Computed values

compound & space group & functional & Heyd–Scuseria–Ernzerhof (HSE06) bulk modulus B [GPa] & shear modulus (HSE06) [GPa] & HSE06 Young's modulus [GPa] & expt. \\
\hline
zircon-type LuPO$_{4}$ & I4$_{1}$/amd & HSE06 & 153 & 73 & 188 & bulk modulus = 169.3 GPa (Hill average of elastic constants measured by Brillouin scattering), shear modulus = 73.3 GPa (Hill average of elastic constants measured by Brillouin scattering), Young's modulus = 192.1 GPa (Hill average of elastic constants measured by Brillouin scattering) \\